When zirconium diboride in P6/mmm (fixed TaB2 cell) is calculated with DFT (r2SCAN), the density of electronic states g(E) within roughly 0.2 eV on either side of the Fermi level is 0.096 states/eV per atom, the intraband plasma frequency ωp (isotropic average) is 4.755 eV, the ωp (basal plane) is 4.877 eV, the unscreened plasma frequency along c is 4.502 eV, the (ρλ)_avg over directions is 21.83 10⁻¹⁶ Ω m² and the resistivity–mean free path product in the basal plane is 20.46 10⁻¹⁶ Ω m².

We ran DFT (r2SCAN) on TaMo in Pm-3m (remark: without LO-TO splitting) and found that its highest phonon wavenumber at q = 0 (without LO–TO splitting) is 228 cm^-1.

We ran DFT-PBEsol on LaZn5 in P6/mmm and found that its theoretical density is 7.404 g/cm³, its average nearest-neighbor distance is 2.691 Å, its a-axis lattice constant is 5.355 Å, its c lattice constant is 4.207 Å and its mean bond length between the La site and its 18 nearest neighbours is 3.300 Å. When LaZn5 (P6/mmm) is measured, a = 5.416, c = 4.217 Å (D2d).

We ran DFT (r2SCAN) on cubic triniobium tin (ε_biax = +1% in the (001) plane) (remark: doubtful) and found that its strain energy Es is -1.412 meV/atom.

We ran DFT (r2SCAN) on TaReMoP3 in P-6 and found that its density of electronic states g(E) within roughly 0.2 eV on either side of the Fermi level is 0.333 states/eV per atom.

When clausthalite (lead(II) selenide) is calculated with DFT (r2SCAN), the cell volume per atom is 29.4 Å³ per atom. Experiment gives it a volume of 28.45 Å³/atom (120 K, diffraction).

When δ′-LiAl3 in Pm-3m is calculated with DFT-PBEsol (remark: without LO-TO splitting), the highest phonon wavenumber at q = 0 (without LO–TO splitting) is 369 cm^-1.

When Ta2MoB6 in R-3m is calculated with rSCAN, the density of electronic states g(E) within roughly 0.4 eV on either side of the Fermi level is 0.369 states/eV per atom.